Computed values

Mg2SnGeO6 (R3, rhombohedral), +1% biaxial strain in the (0001) plane by rSCAN → calculated smallest direct gap 3.527 eV
Bi2Sb2S3Se3 (R3m), at 4 GPa by HSE03 → calculated smallest direct gap 0.331 eV
2H-WTe2 by DFT (PBEsol) → calculated smallest direct gap 1.004 eV
ZrGeO4 (Cmmm, orthorhombic) by GW (G0W0 from PBEsol) → calculated smallest direct gap 2.928 eV
Ge2SeTe (Cm, monoclinic), +2% biaxial strain in the (010) plane by GLLB-SC → calculated smallest direct gap 1.091 eV
zinc-blende GaSb (F-43m) by HSE06 hybrid DFT → calculated smallest direct gap 0.454 eV [lab value: band gap = 0.67 eV (zincblende, 300 K)]
Bi2WO6 (Aea2, orthorhombic), +1.6% uniaxial strain along [001] by DFT (PBEsol) → calculated smallest direct gap 2.083 eV
InAlSb2 (P3m1, trigonal) by LDA (VWN) → calculated smallest direct gap 0.198 eV
cubic perovskite BaTiO3 by DFT (PBE) → calculated smallest direct gap 1.839 eV [lab value: band gap = 3.41 eV (thermal gap from high-temperature equilibrium conductivity (above 600 C), conductivity minimum vs PO2)]
InAl5N6 (P3m1, trigonal) by HSE06@PBE → calculated smallest direct gap 2.627 eV
MgCd2Zn3Se6 (P31m), +1.2% uniaxial strain along [1-100] by HSE06@PBE → calculated smallest direct gap 2.146 eV
InGaAl2O6 (Pm, monoclinic) by DFT-LDA → calculated smallest direct gap 2.467 eV
AlAsO4 (I-4), -2% uniaxial strain along [001] by HSE06@PBE → calculated smallest direct gap 6.408 eV
cubic CsCdCl3 (Pm-3m, cubic) by DFT (PBE) → calculated smallest direct gap 2.151 eV [lab value: CsCdCl3 (P63/mmc): optical gap = 4.75 eV (optical absorption)]
GeSi2O6 (C222, orthorhombic) by r2SCAN meta-GGA → calculated smallest direct gap 5.311 eV
InAlPAs (R3m, rhombohedral) by WC → calculated smallest direct gap 0.711 eV
YSc2GaN4 (I4/mmm, tetragonal) by HSE06 hybrid DFT → calculated smallest direct gap 1.543 eV
HfGeSi4O12 (C2, monoclinic), at 6 GPa by HSE06 hybrid DFT → calculated smallest direct gap 6.559 eV
rock-salt MgS (Fm-3m, cubic) by DFT (PBEsol) → calculated smallest direct gap 3.697 eV
AuSbTe2O8 (P2, monoclinic) by HSE06@PBE → calculated smallest direct gap 1.649 eV
open-framework Si (Si24), at 8 GPa by GW (G0W0 from PBE) → calculated smallest direct gap 0.942 eV [lab value: Si (Cmcm) at ambient pressure: smallest direct gap = 1.39 eV (powder, optical absorption edge)]
HfSiO4 (Cmmm, orthorhombic), +2.4% biaxial strain in the (100) plane by GW (G0W0 from PBE) → calculated smallest direct gap 3.720 eV
β-InSe (P63/mmc, hexagonal), at 2 GPa by LDA+SOC → calculated smallest direct gap 0.244 eV [lab value: InSe (P63/mmc) at ambient pressure: band gap = 1.34 eV (single crystal, 17 K, optical absorption edge)]
Tl2Ga2SSe3 (P3m1, trigonal), at 0.5 GPa by HSE06 hybrid DFT (remark: doubtful: the step to a band edge, which was taken from another method's bands, may not hold here) → calculated smallest direct gap 0.470 eV
ilmenite-type LiNbO3, -2.25% biaxial strain in the (0001) plane by HSE06@PBE → calculated smallest direct gap 5.884 eV [lab value: unstrained LiNbO3 (R3c): smallest direct gap = 3.9 eV (single crystal, 298 K, direct transition)]
In2GaAlO6 (Cm, monoclinic), +1% biaxial strain in the (001) plane by DFT (PBE) → calculated smallest direct gap 1.597 eV
trigonal Se (P3221, trigonal), +1% biaxial strain in the (11-20) plane by DFT-LDA → calculated smallest direct gap 0.322 eV [lab value: unstrained Se (P3221): smallest direct gap = 1.95 eV (at an unstated temperature)]
CdSiN2 (R3m, rhombohedral), on the lattice of ZnSiN2 by mBJ → calculated smallest direct gap 0.594 eV
SnGeO4 (Cmmm, orthorhombic), +2% biaxial strain in the (001) plane by GW (G0W0 from PBE) → calculated smallest direct gap 2.372 eV
Si2GeSn (P3m1) by LAK (remark: doubtful: the gap is so narrow that the bands may be crossed or inverted) → calculated smallest direct gap 0.124 eV
Ba3Ti2PbO9 (Cmmm, orthorhombic) by r2SCAN meta-GGA → calculated smallest direct gap 2.137 eV
BaSrTi2O6 (Amm2, orthorhombic) by DFT (PBE) → calculated smallest direct gap 2.135 eV [lab value: BaSrTi2O6 (alloy, Pm-3m): smallest direct gap = 3.96 eV (film, optical transmittance)]